According to CHGNet 0.3.0 (machine-learned potential), Hf<sub>3</sub>GeO<sub>8</sub> in I-42m has a volume of 11 Å³/atom.
According to HSE06, TaPd2 in Cmcm (remark: doubtful) has a volume of 16 Å³/atom. When TaPd2 (Immm) is measured, the volume is 15.36 Å³/atom (diffraction).
At the SevenNet-0 (machine-learned potential) level, Ti<sub>3</sub>TaCN<sub>3</sub> in P-6m2 shows a volume of 12 Å³/atom.
According to HSE06, Na3InI2Cl4 in P-1 (+2% biaxial strain in the (001) plane) has a volume of 31 Å³/atom.
At the MACE-MPA-0 (machine-learned potential) level, AgNbHf in P4/nmm shows a volume of 19 Å³/atom.
According to HSE06, Ni<sub>4</sub>Sr<sub>3</sub>BaSi<sub>4</sub> in I4mm ((100)-plane biaxial strain: +0.75%) has a volume of 25 Å³/atom.
At the vdW-DF2 level, MgGa2Se3Te in P1 (+1.5% uniaxial strain along [010]) shows a volume of 30 Å³/atom.
At the optB86b-vdW level, Pb<sub>3</sub>STe<sub>2</sub> in I4/mmm shows a volume of 32 Å³/atom.
According to PET-OMat-S (machine-learned potential), HgCdSr<sub>4</sub>As<sub>4</sub> in Cm ((001)-plane biaxial strain: -0.5%) has a volume of 29 Å³/atom.
According to PBEsol, Ag<sub>2</sub>SbTe in P-6m2 has a volume of 24 Å³/atom.
At the r2SCAN+SOC level, Cu2Ag in P4/nmm shows a volume of 14 Å³/atom.
At the HSE06+D3(BJ) level, R-Nb<sub>2</sub>O<sub>5</sub> in C2/m shows a volume of 14 Å³/atom. Measurements on Nb2O5 (C2/m) find a volume of 14.64 Å³/atom (diffraction).
At the LDA level, Cu2Al2S3Te in C2 shows a volume of 20 Å³/atom.
At the HSE06 level, PdSb<sub>2</sub> in Pnnm (under uniaxial strain of +2.4% in the [010] direction) shows a volume of 24 Å³/atom. As measured, unstrained PdSb2 (Pa-3) has a volume of 22.51 Å³/atom (diffraction).
At the r2SCAN level, NiCo<sub>2</sub>Sc<sub>3</sub> in P4/mmm shows a volume of 16 Å³/atom.
According to r2SCAN+SOC, Au2GeSe2Te in Imm2 has a volume of 27 Å³/atom.
At the r2SCAN-L level, Na<sub>2</sub>KCsTe<sub>2</sub> in P-3m1 shows a volume of 37 Å³/atom.
According to rev-vdW-DF2, NS in P21/c has a volume of 17 Å³/atom.
According to HSE06+D3(BJ), PtSe<sub>2</sub> in R-3m (at p = 2 GPa) has a volume of 20 Å³/atom. Measurements on PtSe2 (P-3m1) at ambient pressure find a volume of 20.18 Å³/atom (diffraction).
At the r2SCAN level, Al<sub>2</sub>SrC<sub>2</sub> in P-3m1 ((0001)-plane biaxial strain: +1.6%) shows a volume of 15 Å³/atom.
According to optB88-vdW, hcp Hf in P63/mmc has a volume of 22 Å³/atom. In the lab, Hf (P63/mmc) shows a volume of 22.38 Å³/atom (diffraction).
At the optB88-vdW level, BiKS<sub>2</sub> in R3m shows a volume of 28 Å³/atom. In the lab, BiKS2 (R-3m) shows a volume of 27.18 Å³/atom (293 K, diffraction).
According to PET-MAD-S 1.6 (machine-learned potential), B<sub>7</sub>NP<sub>6</sub> in I-4m2 (under uniaxial strain of -3.6% in the [001] direction) has a volume of 11 Å³/atom.
According to PET-MAD-S 1.6 (machine-learned potential), In4P3Bi in Amm2 has a volume of 29 Å³/atom.